formula & symmetry & case & experiment & functional & remark & result \\
\hline
NbSc$_2$Si$_2$V & P$\bar{4}$m2, tetragonal & - & - & HSE03 & - & average DOS within approximately ±0.4 eV of the Fermi level 0.480 states/eV per atom; electron spin polarization in an energy window around E$_F$ 16.74 % \\
AlGa$_2$InP$_4$ & Amm2, orthorhombic & - & - & GGA-PBEsol & - & computed bandgap energy 1.05 eV \\
GeSe$_2$ & I$\bar{4}$2d, tetragonal & (110) in-plane biaxial strain of +3%, no out-of-plane cell relaxation & unstrained GeSe2 (P21/c): band gap = 2.74 eV (at an unstated temperature) & HSE & - & computed direct band gap 2.751 eV \\
AgCaCl$_3$ & P$\bar{3}$1m, trigonal & - & - & r²SCAN & - & calculated density 3.182 g/cc; average nearest-neighbor distance 2.562 angstrom; cell length a 7.135 angstrom; c 6.020 angstrom; avg. NN distance at the Ca site (6 neighbors) 2.745 angstrom \\
Mo2Co3Ag & P-6m2 & - & - & EAM (force field) & - & C44 37.16 GPa; VRH Poisson's ratio 0.390; polycrystalline longitudinal sound velocity 4.215 km s⁻¹; transverse acoustic velocity v$_T$ in polycrystalline form 1.791 km s⁻¹; Debye temperature from elastic wave velocities 249.4 K \\
Mg2CoAl3 & P63/mmc & - & - & optB86b-vdW & - & average DOS within approximately ±0.4 eV of the Fermi level 0.511 states/eV per atom \\
NScZr & P$\bar{6}$m2, hexagonal & - & - & HSE & - & average DOS within approximately ±0.2 eV of the Fermi level 0.219 states/eV per atom; modulus of rigidity (Hill average) 75.61 GPa; Young's modulus E in the Hill approximation 189.8 GPa; C11 306.6 GPa; C12 82.24 GPa; C13 41.03 GPa \\
Sc2RuNi & P4/mmm & at 20 GPa & - & r²SCAN & - & lowest optical phonon frequency at Γ (imaginary shown as negative) 168.6 1/cm \\
N$_3$RuTaV & P3, trigonal & - & - & r²SCAN & - & volume 10.4 Å3/atom \\
Na$_2$SbTe$_4$Y & P2/m, monoclinic & - & - & GGA-PBEsol & doubtful & ε$_s$ 28.1 \\
O$_8$Ta$_2$W & Cm, monoclinic & - & - & MS-PBEl & - & computed bandgap energy 1.94 eV \\
Na$_4$P$_2$Ra & R$\bar{3}$m, rhombohedral & - & - & N12-SX & - & computed direct band gap 1.425 eV; harmonic average of the effective mass of holes over crystal directions 0.770 m₀ \\
OZn & F$\bar{4}$3m, cubic & uniaxially strained by +2.4% along [001], zero transverse strain & OZn (P63mc): highest zone-centre phonon = 552 cm⁻¹ (the silent B1 mode, at 10 K, by inelastic neutron scattering, on a single crystal) & GGA-PBEsol & without LO-TO splitting & highest optical phonon frequency at Γ 373 1/cm \\
CaSe$_4$Sn$_3$ & Pm$\bar{3}$m, cubic & - & - & GGA-PBEsol & - & Debye temperature from elastic wave velocities 252.1 K \\
Al$_2$B$_2$P$_3$Sb & R3m, rhombohedral & - & - & r2SCAN+rVV10 & - & average DOS within approximately ±0.2 eV of the Fermi level 0.214 states/eV per atom \\
NbSe$_4$Ti & P2/m, monoclinic & under biaxial strain of +2% in the (001) plane & - & r2SCAN+rVV10 & - & average DOS within approximately ±0.2 eV of the Fermi level 0.515 states/eV per atom; strain energy 7.654 meV per atom; average in-plane normal stress (+ tensile, − compressive) 2.824 GPa \\
BeTe & F$\bar{4}$3m, cubic & applied [110]–[001] shear of +0.75% & unstrained BeTe (zincblende, F-43m): hole mobility = 20 cm²/(V s) (298 K) & PBEsol on HSE06 bands with spin–orbit coupling & - & orientation-averaged electron mobility at 300 K 381.4 cm²/(V s); μ$_p$ at 300 K (isotropic average) 537.0 cm²/(V s) \\
PSrZn & C2/m, monoclinic & - & - & DFT-LDA & without LO-TO splitting & highest optical phonon frequency at Γ 284 1/cm \\
Cs2NbOF5 & I4mm & - & - & vdW-DF-cx & - & formation energy -3.22 eV/atom \\
alpha-Sn & Fd$\bar{3}$m, cubic & under biaxial strain of +4.5% in the (001) plane & - & GFN1-xTB (tight binding) & - & strain energy 24.37 meV per atom; average in-plane normal stress (+ tensile, − compressive) 2.472 GPa \\
AsClSe & P3m1, trigonal & - & - & HLE16 & - & orientationally averaged electronic relative permittivity ε$_r$,∞ 8.469; directionally averaged long-wavelength refractive index 2.910 \\
Ca$_2$Cd$_3$O$_6$Sr & C2/m, monoclinic & - & - & HSE & - & computed bandgap energy 2.85 eV \\
C$_2$GaNb$_4$Zn & P$\bar{6}$m2, hexagonal & - & - & HSE & - & volume 14.4 Å3/atom \\
As$_3$Cs$_2$Mg$_4$Na$_2$Sb & I4mm, tetragonal & (001) in-plane biaxial strain of -3.6%, no out-of-plane cell relaxation & - & GGA-PBEsol & - & strain energy 17.01 meV per atom; average in-plane normal stress (+ tensile, − compressive) -2.764 GPa \\
CsAlS2 & C2/c & - & - & r²SCAN & - & calculated density 2.970 g/cc; average nearest-neighbor distance 2.614 angstrom; cell length a 7.541 angstrom; b 12.40 angstrom; c 5.789 angstrom; lattice parameter β (conventional cell) 112.2 degrees \\
AuFe$_2$Ni$_3$ & P4/mmm, tetragonal & lattice parameters set to Fe$_2$Ni$_3$Cu values & - & GGA-PBEsol & - & lowest optical phonon frequency at Γ (imaginary shown as negative) 86.60 1/cm \\
Ti6GaSi & P-6m2 & - & - & r2SCAN+SOC & - & formation energy -0.43 eV/atom \\
Cd$_2$PbPtSr & I4mm, tetragonal & - & - & r²SCAN & - & formation energy -0.48 eV/atom \\
face-centered cubic Ir & - & uniaxially strained by -2.25% along [111] & unstrained Ir (Fm-3m): volume = 14.15 Å³/atom (diffraction) & DFT-LDA & - & volume 13.8 Å3/atom \\
Al$_3$Ge$_3$Ni$_4$W$_2$ & I4/mmm, tetragonal & - & - & r²SCAN & - & average DOS within approximately ±0.4 eV of the Fermi level 0.505 states/eV per atom \\
LiMgNaTe$_2$ & P3m1, trigonal & - & - & MS1 & - & electron effective mass 0.21 m₀ \\
O$_3$SrTi & R$\bar{3}$, rhombohedral & - & O3SrTi (Pm-3m): volume = 11.91 Å³/atom (diffraction) & HSE & - & volume 13.2 Å3/atom \\